Calculated properties

formula, symmetry, functional, formation energy [eV/atom], experimental value
bismuth oxyselenide, I4/mmm, DFT (LDA), -1.17, "formation enthalpy -437.7 kJ/mol (298 K, temperature dependence of measured decomposition pressure)"